Simulation summary

r2SCAN+rVV10, Reuss's bound, as under hydrostatic pressure run on stibnite (Sb2S3) finished: bulk modulus = 25 GPa; vs measured: bulk modulus 27.2 GPa (300 K, synchrotron powder XRD)
DFT-r2SCAN run on alpha-Cr finished: bulk modulus = 108 GPa; vs measured: bulk modulus 160 GPa (bcc)
r2SCAN+D3 run on tetragonal Mo2N (I4_1/amd) finished: bulk modulus = 328 GPa; vs measured: Mo2N (phase not stated): bulk modulus 301 GPa
r2SCAN+D3 run on NbSe3 (P21/m) finished: bulk modulus = 46 GPa
vdW-DF3-opt2 run on chrysoberyl (BeAl2O4) finished: bulk modulus = 222 GPa; vs measured: bulk modulus 242 GPa (chrysoberyl, single crystal, isothermal, pressure derivative assumed 4, static compression)
DFT-r2SCAN run on beta-brass (CuZn) finished: bulk modulus = 136 GPa; vs measured: bulk modulus 116.2 GPa (from measured elastic constants)
rev-vdW-DF2 run on PbF2 (Fm-3m) finished: bulk modulus = 72 GPa; vs measured: bulk modulus 61 GPa (fluorite)
r2SCAN0 run on Tl3AsSe3 (R3m) finished: bulk modulus = 18 GPa
optB86b-vdW run on monoclinic LaPO4 finished: bulk modulus = 114 GPa; vs measured: bulk modulus 99 GPa (monazite)
BEEF-vdW run on titanite-type CaSi2O5 finished: bulk modulus = 160 GPa; vs measured: bulk modulus 178.2 GPa (single crystal, single-crystal X-ray diffraction to 5.9 GPa)
vdW-DF-cx run on Cr2GeC MAX phase finished: bulk modulus = 203 GPa; vs measured: bulk modulus 169 GPa (anvil cell compression)
r2SCAN+D4 run on fluorite-type SrCl2 (Fm-3m) finished: bulk modulus = 39 GPa; vs measured: bulk modulus 34.3 GPa